DFT results

[PBEsol] vacancy-ordered double perovskite potassium hexachlorotitanate(IV) (Fm-3m, cubic), uniaxially strained by +1.6% along [110], zero transverse strain (remark: doubtful): hole effective mass (harmonic mean over directions) = 1.389 m_0
[SevenNet-l3i5 (machine-learned potential)] NiMoSi4 (R-3m, rhombohedral), at 2.5 GPa: V/N = 14 A^3/atom
[PBEsol] TiAl2MgO6 (P4/mmm, tetragonal): hole effective mass (harmonic mean over directions) = 0.684 m_0
[PBE] wurtzite GaN (P63mc): bulk modulus B0 = 171 GPa; vs measured: bulk modulus 210 GPa (wurtzite, 300 K, adiabatic, from the measured elastic constants)
[CHGNet 0.3.0 (machine-learned potential)] CsCl-type AgLi (Pm-3m, cubic): V/N = 16 A^3/atom; vs measured: volume 15.90 Å³/atom (diffraction)
[PBE] GaInN2 (Pmn21, orthorhombic), +1% equibiaxial strain in (001): energy difference ΔE with respect to the unstrained lattice = 2.420 meV/atom, avg. in-plane stress (+ = tension) = 2.930 GPa
[PBE] ZnHgPb6Se8 (P2/m, monoclinic), +1.2% equibiaxial strain in (001): average electron effective mass = 0.19 m_0
[PBE+U] VNa4F7 (P1, triclinic): unit-cell edge length a = 6.663 Å, lattice constant b = 6.669 Å, cell parameter along the c axis = 6.670 Å
[LDA (VWN)] VBe12 (I4/mmm, tetragonal), +1% equibiaxial strain in (001): near-Fermi-level density of states (DOS, window half-width ≈ 0.4 eV) = 0.242 states/eV per atom, spin polarisation near the Fermi level = 0.21 %, largest on-site spin moment = 0.262 μ_B
[AM05] LiAl5S8 (F-43m): bulk modulus B0 = 77 GPa
[LDA] WMo (R-3m): E_f = 0.4 eV/atom
[PBE] Co2HfSi (P4/mmm, tetragonal): calculated bandgap = 0.0 eV
[LDA] Ti2SiGe (Pmmm, orthorhombic), +4.5% [010]/[001] shear strain: near-Fermi-level density of states (DOS, window half-width ≈ 0.2 eV) = 0.527 states/eV per atom, energy difference ΔE with respect to the unstrained lattice = -2.504 meV/atom, stress in shear = -0.752 GPa
[r2SCAN] Be2MgP2 (P-3m1, trigonal): εs = 16
[PBE+D3(BJ)] TaWSeTe3 (Pm, monoclinic): near-Fermi-level density of states (DOS, window half-width ≈ 0.4 eV) = 0.412 states/eV per atom
[PBE+U] pyrochlore Mn2Y2O7, spin-paired calculation (remark: doubtful: it includes the strain energy of another functional's geometry): total energy relative to the ferromagnetically initialized calculation = 3414 meV per Mn atom
[PBEsol] PtNiFe2B4 (Pm, monoclinic): shortest center-to-vertex distance in the B coordination polyhedron = 1.834 Å, longest B bond length in the first coordination shell = 2.283 Å
[PBEsol] dichromium tritelluride (R-3, rhombohedral), +1% equibiaxial strain in (11-20): εzz (z normal to the (11-20) plane) = -0.707 %
[LDA] SnHfS4 (P3m1, trigonal), +2.25% [1-100]/[11-20] shear strain: calculated bandgap = 0.9 eV
[PET-OMAD-S+D3(BJ) (machine-learned potential)] Sb2As2Se3Te3 (Pm, monoclinic): V/N = 26 A^3/atom
[PW91] RhRu3 (Pm-3m, cubic): calculated bandgap = 0.0 eV
[PBEsol] marcasite-type RuAs2 (Pnnm), -1.5% uniaxial strain along [010]: longest Ru bond length in the first coordination shell = 2.465 Å, ⟨ε⊥⟩ = 0.295 %
[PBEsol] WTiO5 (Pm, monoclinic): V/N = 12 A^3/atom
[MACE-MPA-0+D3(BJ) (machine-learned potential)] ZrHfSrBaO6 (P2/m, monoclinic), at 2 GPa: V/N = 14 A^3/atom